Formula & Space group & System & expt. & Functional & Remark & Result \\
\hline
Pb3CdSn2S6 & Cmmm & -1.5% biaxial strain in the (100) plane & - & r2SCAN & - & average volume per atom 24.4 Å³ per atom \\
MoSSe$_3$Ti & P3m1, trigonal & - & - & rev-vdW-DF2 & - & average volume per atom 20.4 Å³ per atom \\
wurtzite CdSe & P63mc & -1.5% uniaxial strain along [11-20] & - & LDA & without LO-TO splitting & highest optical phonon frequency at Γ 193 cm⁻¹ \\
AlBN$_2$ & P$\bar{6}$m2, hexagonal & at 4 GPa & - & HSE06@PBE & - & calculated band gap 3.51 eV \\
Mo4S7Se & Cm & +0.8% biaxial strain in the (100) plane & - & r2SCAN+D3(BJ) & - & calculated band gap 0.77 eV \\
Mg-Al compound Mg$_2$Al$_5$ & I4/mmm, tetragonal & uniaxial strain ∥ [110]: -2.4% & - & PBEsol & - & unit-cell parameter a 2.902 Å; lattice constant c 29.11 Å; crystallographic density D$_x$ 2.488 g/cm3; mean NN distance 2.846 Å; minimum first-shell distance around Mg 2.902 Å; longest Mg–neighbour distance in the first coordination sphere 3.028 Å \\
wurtzite indium nitride & P6$_3$mc, hexagonal & ε$_{biax}$ = +0.5% in the (11$\bar{2}$0) plane & - & SevenNet-l3i5+D3(BJ) (machine-learned potential) & - & ΔE vs. the undeformed cell 0.511 meV/atom; mean in-plane stress (negative in compression) 1.035 GPa \\
Fe-Pt-Au compound Fe$_6$PtAu & P4/mmm, tetragonal & - & - & optB88-vdW & - & near-Fermi-level density of states (DOS, window half-width ≈ 0.2 eV) 1.046 states/eV per atom; spin polarisation near the Fermi level -52.29 %; largest local spin magnetic moment μ$_{spin}$ 2.580 μB \\
4H-zinc sulfide & P6$_3$mc, hexagonal & (0001) in-plane biaxial strain of +1.6%, no out-of-plane cell relaxation & - & PBE & - & mean NN distance 2.378 Å; minimum first-shell distance around S 2.376 Å; longest S–neighbour distance in the first coordination sphere 2.389 Å \\
Cu$_2$S$_2$Se$_2$W & Fmm2, orthorhombic & at 4 GPa & - & HSEsol & - & calculated band gap 1.35 eV \\
ordered AlSb$_{0.5}$As$_{0.5}$ & P$\bar{4}$m2, tetragonal & - & - & r2SCAN & - & elastic modulus C$_{13}$ 46.90 GPa; elastic modulus C$_{33}$ 99.48 GPa; elastic modulus C$_{44}$ 47.93 GPa; Poisson's ratio (Voigt–Reuss–Hill average) 0.255; empirical Vickers hardness estimate 5.713 GPa; longitudinal wave speed c$_L$ in a polycrystal 5.367 km s⁻¹ \\
nickel monosilicide (NiSi) & P6$_3$/mmc, hexagonal & wurtzite starting geometry & NiSi (Pnma): volume 12.09 Å³/atom (diffraction) & GFN1-xTB (tight binding) & - & average volume per atom 16.5 Å³ per atom \\
C$_3$GeSi$_4$ & Cm, monoclinic & uniaxial strain ∥ [001]: -1% & - & PBEsol & - & near-Fermi-level density of states (DOS, window half-width ≈ 0.2 eV) 0.109 states/eV per atom; ΔE vs. the undeformed cell 1.150 meV/atom; axial stress under uniaxial loading (tensile positive) -2.790 GPa \\
yttrium ruthenium silicide YRu$_3$Si$_2$ & P6/mmm, hexagonal & ε$_{biax}$ = -2% in the (0001) plane & - & PBEsol & - & average volume per atom 15.4 Å³ per atom \\
ordered Ge$_{0.5}$Si$_{0.5}$C & P6$_3$mc, hexagonal & - & - & r2SCAN+D3(BJ) & - & average volume per atom 11.1 Å³ per atom \\
PtNi7Si8 & Cm & -1.5% uniaxial strain along [010] & - & PBE & - & unit-cell parameter a 11.47 Å; unit-cell parameter b 6.642 Å; lattice constant c 5.299 Å; crystallographic density D$_x$ 6.835 g/cm3; mean NN distance 2.303 Å; minimum first-shell distance around Pt 2.383 Å \\
In3GaS4 & P3m1 & on the lattice of In3GaSe4 & - & PBE+D3(BJ) & - & elastic modulus C$_{13}$ 1.40 GPa; elastic modulus C$_{33}$ 7.07 GPa; elastic modulus C$_{44}$ 5.66 GPa; Poisson's ratio (Voigt–Reuss–Hill average) 0.143 \\
silver sulfide iodide (Ag$_3$SI) & R3, rhombohedral & - & - & PET-MAD-S 1.6 (machine-learned potential) & - & formation energy -0.23 eV atom⁻¹ \\
spinel germanium nitride & - & - & Ge3N4 (amorphous): static permittivity 8 (film, vapor deposited, average over growth temperatures) & PBEsol & - & static dielectric constant κ 15.6 \\
cobalt silver aluminum antimonide Co$_2$Ag$_2$AlSb & P3m1, trigonal & - & - & SevenNet-l3i5 (machine-learned potential) & - & average volume per atom 16.8 Å³ per atom \\
strontium tin lead oxide Sr$_2$SnPbO$_6$ & Pmm2, orthorhombic & - & - & r2SCAN & doubtful: it includes the strain energy of another functional's geometry & formation energy -2.17 eV atom⁻¹ \\
lanthanum nickel germanide LaNi$_2$Ge$_2$ & I4/mmm, tetragonal & - & - & WC & - & average volume per atom 17.0 Å³ per atom \\
ordered HfSn$_{0.5}$Si$_{0.5}$O$_4$ & I$\bar{4}$m2, tetragonal & ε$_{biax}$ = +1% in the (001) plane & - & SevenNet-l3i5 (machine-learned potential) & - & average volume per atom 12.4 Å³ per atom \\
cassiterite (tin dioxide) & - & +3% strain along [001], no Poisson relaxation & - & PBEsol & - & mean NN distance 2.075 Å; minimum first-shell distance around O 2.075 Å; longest O–neighbour distance in the first coordination sphere 2.106 Å \\